| compound | symmetry | system | experiment | method | remark | result |
|---|---|---|---|---|---|---|
| K3NaCr2O8 | C2/c | - | - | DFT-r2SCAN | - | shear modulus 21 GPa; Young's modulus 52 GPa |
| rhombohedral CaHgO2(01-12) surface | R-3m | - | - | DFT-r2SCAN | - | surface energy γ 0.48 J/m² |
| BaH(OH) | P4/nmm | - | - | Boltzmann equation in r²SCAN | - | average relative linewidth ⟨Γ/ω⟩ at room temperature from the r2SCAN phonon Boltzmann equation 27.30 % |
| trigonal Sc2ZrN3 | P-3m1 | spin-orbit: if heavy | - | DFT-r2SCAN | - | ω_log (r2SCAN, with any SOC correction) 40.9 meV; clean-limit λ_L (r2SCAN, SOC-corrected where applicable) 47 nm; ξ_0 (clean limit, r2SCAN + any SOC correction) 1407 nm; product λ⟨ω²⟩ of EPC constant and mean square phonon frequency in r2SCAN, with any SOC correction 856 meV² |
| D022 VAl3 | I4/mmm | - | - | DFT-r2SCAN | - | RMS Fermi velocity v_F,rms 2.01 10⁵ m/s; Drude plasma frequency for E ∥ a 1.12 eV; plasma frequency ω_p along b 1.12 eV; plasma energy along the c direction 1.33 eV |
| orthorhombic Cu2ZnSiTe4 | Pmn21 | - | Cu2ZnSiTe4 (tetragonal, I-42m): band gap = 1.47 eV | HSE06+D3 | - | computed bandgap 1.27 eV |
| cubic Fe7Ni | Im-3m | - | - | DFT-r2SCAN | - | mass per unit volume 8.08 g/cm^3; decomposition energy (negative if stable) 2 meV/atom; cohesive energy 4.71 eV atom⁻¹; density of states at the Fermi level 0.29 per eV per atom |
| monoclinic AgZnGaPo3(100) surface | Cm | - | - | r²SCAN+rVV10 | - | surface energy γ 0.39 J/m² |
| orthorhombic ZnSiN2 | Pna21 | temperature: 300 | - | Boltzmann equation in PET-MAD, on a structure that the potential relaxed and DFT didn't | - | mean phonon thermal conductivity κ_ph at room temperature from the Peierls-Boltzmann equation with a learned interatomic potential 50.05 W/m·K; largest principal value of the lattice thermal conductivity tensor at room temperature (machine learning interatomic potential, phonon BTE) 50.68 W/m·K; lattice contribution to the thermal conductivity at room temperature, minimized over direction (Boltzmann equation, ML interatomic potential) 48.96 W/m·K; lattice thermal conductivity anisotropy ratio κ_max/κ_min at room temperature (BTE, machine-learned potential) 1.04; direction-averaged LTC in the isotopically pure limit at room temperature (MLP-based phonon BTE) 51.92 W/m·K; mean frequency-normalised phonon linewidth at room temperature from MLIP-based Boltzmann transport 0.77 % |
| hexagonal BaAg3Cd2(21-30) surface | P6/mmm | - | - | DFT-r2SCAN | - | surface energy γ 0.71 J/m² |
| orthorhombic Ca2NiGaO5 | Ima2 | gap: HSE06, wavelength: 248, period: 100, width: 30, height: 150 | - | r²SCAN, with independent particles | - | index of refraction of the film at 248 nm 2.00; optical constant k of the film at 248 nm 0.45 |
| CaGa2S4 | Cccm | - | CaGa2S4 (orthorhombic, Fddd): band gap = 4.2 eV | DFT-HSE06 | - | computed bandgap 3.78 eV |
| cubic TbZrPt6 | Fm-3m | - | - | DFT-r2SCAN | - | shear modulus 93 GPa; Young's modulus 244 GPa |
| orthorhombic Mg(OH)F | Pnma | - | - | r²SCAN+rVV10 | - | r2SCAN-BTE κ_l ∥ a at room temperature 9.16 W/m·K; lattice thermal cond. κ_latt ∥ b (T = 300 K, r2SCAN, Boltzmann eq.) 15.56 W/m·K; c-axis κ_lat at room temperature from first-principles Boltzmann transport (r²SCAN) 7.26 W/m·K; κ-weighted median phonon MFP (r2SCAN, BTE, 300 K) 21.5 nm; mean κ_lat at room temperature with no phonon–isotope scattering (r2SCAN phonon BTE) 10.74 W/m·K; four-phonon contribution to the total scattering rate of heat-carrying phonons at room temperature (BTE, r2SCAN) 21.0 % |
| cubic Li2PdIn(331) surface | F-43m | - | - | DFT-PBEsol | - | surface energy γ 0.94 J/m² |
| cubic ordered Cd0.25Zn0.75O | P-43m | - | - | DFT-HSE06 | - | κ_ph(300 K) along a from HSE06 Boltzmann transport calculations 22.18 W/m·K; κ_ph,b (300 K, HSE06 BTE) 22.18 W/m·K; κ_L,c (300 K, BTE, HSE06) 22.18 W/m·K; κ-weighted median phonon MFP (HSE06, BTE, 300 K) 123.6 nm; average isotopically pure lattice thermal conductivity at room temperature (BTE, HSE06) 23.77 W/m·K; four-phonon scattering rate normalized to the total rate for heat-carrying phonons at room temperature (BTE at the HSE06 level) 10.8 % |
| monoclinic Cu2ZrSe3 | C2/m | - | - | AMSET without the carriers' screening of phonons (r²SCAN's bands fitted to HSE06's, with spin-orbit coupling) | - | Fröhlich scattering fraction for electrons in the impurity-free crystal at 600 K 96 %; n-type power factor anisotropy at 600 K (AMSET, best-axis peak over worst-axis value at the same doping) 25.8; peak n-type thermoelectric power factor S²σ at 600 K along the most favorable axis, from AMSET 32.4 μW/(cm K²); σ (AMSET, n_e = 10¹⁹ cm⁻³, T = 600 K) 32 S/cm; AMSET carrier mobility at an n-type doping level of 10¹⁹ cm⁻³ and T = 600 K 20 cm² V⁻¹ s⁻¹ |
| Ba2LaPt | P4/nmm | - | - | r²SCAN+rVV10 | - | formation enthalpy -0.60 eV atom⁻¹ |
| tetragonal Cd3BeSe4 | I-42m | - | - | r²SCAN+rVV10 | - | mass per unit volume 5.49 g/cm^3; decomposition energy (negative if stable) 20 meV/atom; cohesive energy 3.09 eV atom⁻¹ |
| BeCdSn2Sb4 | I-42m | - | - | r²SCAN+rVV10 | without scattering by electrons | r2SCAN-BTE κ_l ∥ a at room temperature 11.17 W/m·K; lattice thermal cond. κ_latt ∥ b (T = 300 K, r2SCAN, Boltzmann eq.) 11.17 W/m·K; c-axis κ_lat at room temperature from first-principles Boltzmann transport (r²SCAN) 9.63 W/m·K; mean κ_lat at room temperature with no phonon–isotope scattering (r2SCAN phonon BTE) 10.85 W/m·K; largest eigenvalue of κ_lat (r2SCAN, phonon BTE, T = 300 K) 11.17 W/m·K |
| tetragonal ordered Cd0.5Zn0.5S | P-4m2 | - | - | full matrix elements in PBEsol, on HSE06's bands | - | μ_e from full e–ph matrix elements 400 cm² V⁻¹ s⁻¹ |
| rhombohedral CuFeO3 | R-3 | - | - | r²SCANh | - | formation enthalpy -1.18 eV atom⁻¹ |
| tetragonal MgHfN2 | I41/amd | - | - | a photodiode's simulation (drift-diffusion, with HSE06's gap and carriers and r²SCAN's spectrum) | for evenly absorbed light, since the calculation absorbs none | bandwidth (BW) as a photodiode 59.73 GHz; photodiode saturation current density 55697.6 A/cm² |
| tetragonal NaFeO2 | P41212 | - | NaFeO2 (Pna21): volume = 13.60 Å³/atom (diffraction) | r²SCAN+U | - | cell volume per atom 13.9 Å^3/atom |